Simulation summary

r²SCAN gives K₃Mn₂F₇ (I4/mmm) a magnetisation μ_0M computed with the r²SCAN functional of 0.00 T.

r²SCAN gives Ce₈Re₁₃B₁₂ (R-3m) a magnetic moment per atom of 0.00 Bohr magnetons per atom.

r²SCAN gives Mn2Co3NiSi2 (Pn-3m) a maximum magnetic moment on an individual atom of 3.34 Bohr magnetons, a μ0M of 1.44 T, an absolute DOS spin polarization at EF of 100 % and an energy change from FM to the most stable non-FM ordering of 138 meV per magnetic atom.

r²SCAN gives MnGaN2 (Pna21) a calculated band gap Eg of 0.31 eV.

r²SCAN predicts that Mg2Ni3Sn (P-3m1) has a magnetic moment per atom of 0.00 Bohr magnetons per atom.

r²SCAN gives Si₂O(BO₃)₂ (C2) a density of 2.27 g/cm^3, an energy above the lowest-energy combination of other phases of 33 meV/atom and an E_coh per atom of 6.55 eV/atom.

r2SCAN+rVV10 predicts that Rb2CuFeCl6 (R-3m) has a density of 3.50 g/cm^3, an energy above the lowest-energy combination of other phases of -17 meV/atom and an E_coh per atom of 3.44 eV/atom.

r²SCAN gives NaCl₃ (R-3m) a magnetic moment per atom of 0.00 Bohr magnetons per atom.

GGA-PBE predicts that NaCl-type PrP has an E_form of -1.54 eV/atom.

GGA-PBE gives SmPtGe (Pnma) a volume per atom of 20.5 Å3/atom.

PBE+D3 gives C₃H₄SeS (P-1) a density of 2.07 g/cm^3.

r2SCAN+U gives Ba₂MnSiO₆ (C2/c) (remark: the magnetic order is undecided) a magnetic moment per atom of 0.30 Bohr magnetons per atom.

r²SCAN predicts that BaCdO2 (P4/mmm) has a density of 6.65 g/cm^3, an energy above the lowest-energy combination of other phases of 131 meV/atom, an E_coh per atom of 4.12 eV/atom and an electronic density of states at the Fermi level N(EF) of 0.09 per eV per atom.

Experiment gives TeO2 (P41212) a volume of 14.66 Å³/atom (diffraction). r2SCAN+D4 predicts that TeO₂ (Pnna) has a volume per atom of 14.5 Å3/atom.

r²SCAN predicts that Mo₃CrCo₂B₄ (C2) has a maximum magnetic moment on an individual atom of 1.37 Bohr magnetons, a μ0M of 0.08 T, an absolute DOS spin polarization at EF of 1 % and an energy change from FM to the most stable non-FM ordering of 25 meV per magnetic atom.

GGA-PBE predicts that K₃BO₃ (P6₃/m) has a volume per atom of 24.3 Å3/atom.

GGA-PBE predicts that Ruddlesden-Popper Ba₂ZrO₄ has an E_form of -3.09 eV/atom.

GGA-PBE predicts that BaB₂OF₆ (C2/c) has a density of 3.15 g/cm^3 and an E_coh per atom of 5.60 eV/atom.

r²SCAN predicts that Nb₂PdB₆ (P6/mmm) has a volume per atom of 9.3 Å3/atom.

GGA-PBE predicts that Sr₃BiBO₃ (P6₃/mmc) has a magnetic moment per atom of 0.00 Bohr magnetons per atom.

Experiment gives Sr3Fe2O5Br2 (I4/mmm) an ordered moment of 4.08 μB (for Fe, 4 K, neutron powder diffraction). r2SCAN+U+rVV10 predicts that Sr3Fe2O5Br2 (I4/mmm) has a maximum magnetic moment on an individual atom of 3.75 Bohr magnetons, a μ0M of 0.00 T and an energy change from FM to the most stable non-FM ordering of -299 meV per magnetic atom.

HSE06 predicts that TaSbO₃ (C2/m) has a calculated lowest direct bandgap of 1.29 eV.

Experimentally, MnRhAs (hexagonal Fe2P-type, P-62m) has an ordered moment of 3.55 μB (for Mn, 6 K, neutron diffraction). GGA-PBE predicts that MnRhAs (F-43m) has a maximum magnetic moment on an individual atom of 3.23 Bohr magnetons, a μ0M of 0.72 T, an absolute DOS spin polarization at EF of 65 % and an energy change from FM to the most stable non-FM ordering of 87 meV per magnetic atom.

As measured, Na2PdC2 (P-3m1) has a smallest direct gap of 2.09 eV (powder, diffuse reflectance). HSE06 predicts that Na₂PdC₂ (Immm) has a calculated band gap Eg of 1.55 eV.

PBEsol+DMFT at 600 K gives Mg₃NiMn₂O₆ (P-3m1) (double counting: following, kelvin: 600) a DMFT magnetic-ion character of the band-edge states (lesser of the two edge values, 0 if there is no gap or a broad band defines it) of 23 %.

r2SCAN+rVV10 predicts that KLaSiSe4 (P21) has a density of 4.31 g/cm^3, an energy above the lowest-energy combination of other phases of -43 meV/atom and an E_coh per atom of 4.47 eV/atom.

r²SCAN predicts that MoBeB (P6₃/mmc) has a volume per atom of 9.3 Å3/atom.

optB86b-vdW predicts that KOH·4H2O (Cm) has a magnetic moment per atom of 0.00 Bohr magnetons per atom.

r2SCAN+rVV10 gives PbV₂O₆ (C2/c) a magnetic moment per atom of 0.00 Bohr magnetons per atom.

r²SCAN gives HfNiAl (P-62m) a shear modulus μ of 84 GPa and a Young's modulus (Y) of 215 GPa.

r²SCAN predicts that KBiF4 (P4/mmm) has an E_form of -2.77 eV/atom.

r2SCAN+rVV10 predicts that Rb₂PbCuBr₆ (C2/c) has a calculated band gap Eg of 0.61 eV.